Simulation summary

With revPBE0, we obtain for TlCdRhI6 (space group P312) (remark: without LO-TO splitting) a highest-frequency Γ mode without LO–TO splitting of 201 cm^-1.
Calculations on SrNbNO2 (space group P4mm) with PBEsol (remark: doubtful: two programs disagree under PBEsol) yield a mean linear thermal expansivity at 300 K of -1.232 ppm/K.
Calculations on Cs2CoS2F (space group P-3m1) (uniaxial [0001] strain of +0.75%) with PBEsol (remark: without LO-TO splitting) yield a highest-frequency Γ mode without LO–TO splitting of 334 cm^-1.
Calculations on baddeleyite-type NbNO with SevenNet-0+D3(BJ) (machine-learned potential) yield a formation energy of -1.7 eV/atom.
Calculations on FeCo (space group Amm2) with HSE06 (remark: doubtful: it relaxed to a cell whose proportions differ from the given one's by over 8%) yield a N(E) within ~0.4 eV of EF of 0.313 states/eV per atom, a spin polarisation of the electronic states near the Fermi level of -32.68 %, a frequency of the highest optical mode at Γ in the computed cell of 292.8 cm^-1, a maximum local spin moment of 3.266 Bohr magnetons and a ΔH_mix from the P63/mmc end members Co and Fe of -1029 meV/atom. Experimentally, FeCo (Pm-3m) has an ordered moment of 2.9 μB (for Fe, ordered alloy, neutron diffraction and magnetometer).
With PBEsol, we obtain for Ag2InGaGeO6 (space group C2) (remark: doubtful) a relative permittivity εr (electronic contribution, averaged over directions) of 4.557 and a direction-averaged n(0) of 2.135.
Calculations on CoInSn4 (space group P4/mmm) (in the CoAuSn4 lattice) with HSEsol yield a theoretical electronic band gap of 0.0 eV.
Calculations on La4Zn3Ga (space group R-3m) with WC yield a N(E) within ~0.2 eV of EF of 1.088 states/eV per atom.
Calculations on Cs2NaTa3O9 (space group P-3m1) with MACE-MPA-0 (machine-learned potential) yield an elastic stiffness c44 of 113.1 GPa, a Hill-averaged Poisson ratio of 0.241, a polycrystalline longitudinal sound velocity of 6.367 km s⁻¹, a transverse elastic wave velocity in the polycrystal of 3.717 km s⁻¹ and an elastic Debye temperature θD of 512.6 K.
Calculations on V3Re (space group P4/mmm) with RPA@r2SCAN yield a formation energy of -0.2 eV/atom.
With HISS, we obtain for SrTiO3 (STO) (space group P21/m) a theoretical electronic band gap of 6.6 eV. Measurements on SrTiO3 (Pm-3m) find a band gap of 3.2 eV (powder, photoelectrochemical photocurrent spectrum).
Calculations on Rh3Ag2Sb (space group P-3m1) (-1.2% (0001) biaxial strain) with PBEsol yield a mean atomic volume of 15 Å^3/atom.